Simulation summary

Within PBE, Ir at the Pt position in FePtNi6 (space group No. 123) (1 in 4) is found to have an a of 3.603 Å, a cell parameter along the c axis of 7.178 Å, a mean dopant-site bond length (CN = 12) of 2.558 Å and a change in cell volume per atom of -0.236 %.

Within PBE, Ta2NbC3 (space group No. 164) is found to have a near-Fermi-level density of states (DOS, window half-width ≈ 0.4 eV) of 0.317 states/eV per atom.

Within r²SCAN, a neutral Al vacancy (site 6 of 8) in Ti3MoAl8 (space group No. 44) (24-atom cell, from the pure elements) (remark: doubtful: it includes the strain energy of another functional's geometry) is found to have an E_form of 1.79 eV.

Within PBE, the ZrGeO4(010) surface (space group No. 65) (6.8 Å film) is found to have a surface energy σ of 0.74 J/m2.

Within SevenNet-0 (machine-learned potential), Al substituting for Mo in MoRe3S4Te4 (space group R3m) (1 in 4) is found to have an energy of substitution of 0.70 eV.

Within PBE, the Pt2NiCd(010) surface (space group No. 12) (4.1 Å film) is found to have a surface energy σ of 1.64 J/m2.

SnO2 (space group P6222) was studied in PBE, where its average volume per atom equals 23.3 A^3/atom. In experiments on SnO2 (P42/mnm), the volume is 11.97 Å³/atom (diffraction).

RuCoGaAl (space group P4mm) was studied in PBE, where its elastic Debye temperature θ_D equals 489.8 K.

Within r²SCAN+rVV10, CdCl2-type CoCl2 (space group R-3m) is found to have an average volume per atom of 20.5 A^3/atom. In the lab, it shows a volume of 21.09 Å³/atom (diffraction).

Neutral interstitial H in BaAgBi (space group No. 194) (24-atom cell) was studied in r²SCAN+D3(BJ) (remark: doubtful: the moment doesn't fit the electron count, so bands are partly filled on this k-mesh), where its total spin magnetic moment of the cell equals 0.503 Bohr magnetons and its maximum atom-resolved spin moment equals 0.069 Bohr magnetons.

A sheet of WMoS2Te2 (space group Cm) (1 layer) was studied in r²SCAN+D3(BJ), where its VBM depth below vacuum equals 5.22 eV.

the PdSe2(100) surface (space group No. 205) (6.2 Å film) was studied in PBE, where its mean NN distance equals 2.490 Å, its film thickness measured between the outermost atomic centers equals 4.836 Å and its shortest interatomic distance d_min equals 2.461 Å.

the Fe2SbAsS2(010) surface (space group No. 2) (10.8 Å film) was studied in revPBE (remark: doubtful: it includes the strain energy of another functional's geometry), where its surface energy σ equals 0.87 J/m2.

Within r²SCAN+SOC, Sr at the La position in alpha-ThSi2-type LaSi2 (1 in 10) is found to have a near-Fermi-level density of states (DOS, window half-width ≈ 0.4 eV) of 0.410 states/eV per atom.

Within PBEsol, Cu at the Zn position (site 1 of 2) in ordered Mg0.5Zn0.5O (space group No. 156) (12.5% Cu) is found to have an a of 3.262 Å, a cell parameter along the c axis of 10.28 Å, a mean dopant-site bond length (CN = 4) of 1.983 Å and a change in cell volume per atom of -0.195 %.

Within rev-vdW-DF2, Sn substituting for Al in IrAl2 (space group P4/mmm) (1 in 16) is found to have a near-Fermi-level density of states (DOS, window half-width ≈ 0.4 eV) of 0.328 states/eV per atom.

Within PBEsol, the Ba2LaSbO6(010) surface (space group No. 12) (6.1 Å film) is found to have a mean NN distance of 2.150 Å, a film thickness measured between the outermost atomic centers of 4.849 Å and a shortest interatomic distance d_min of 1.926 Å.

Within r²SCAN, K3TeH (space group No. 221) is found to have a calculated band gap E_g of 3.56 eV.

Within LDA, Si2CGe (space group No. 156) is found to have a calculated band gap E_g of 0.00 eV.

Within PBE, a 2D slab of GaS is found to have a calculated band gap E_g of 2.40 eV.

Within PBEsol, NbWTi2O8 (space group No. 6) is found to have an a of 4.757 Å, a lattice constant b of 2.891 Å, a cell parameter along the c axis of 9.501 Å and an angle between the a and c axes of the conventional cell of 90.26 °.

the Ti4CN(100) surface (space group No. 65) (3.5 Å film) was studied in PBE, where its vacuum work function equals 3.78 eV.

Within PBE, GeSi3 (space group P3m1) is found to have a calculated largest E_g near the Fermi energy of 0.375 eV and a calculated energy gap between occupied and unoccupied states of 0.375 eV.

Within PBEsol, the sphalerite ZnSe(110) surface (8.1 Å film) is found to have a calculated band gap E_g of 1.90 eV. In experiments on bulk ZnSe (F-43m), the band gap is 2.69 eV (direct).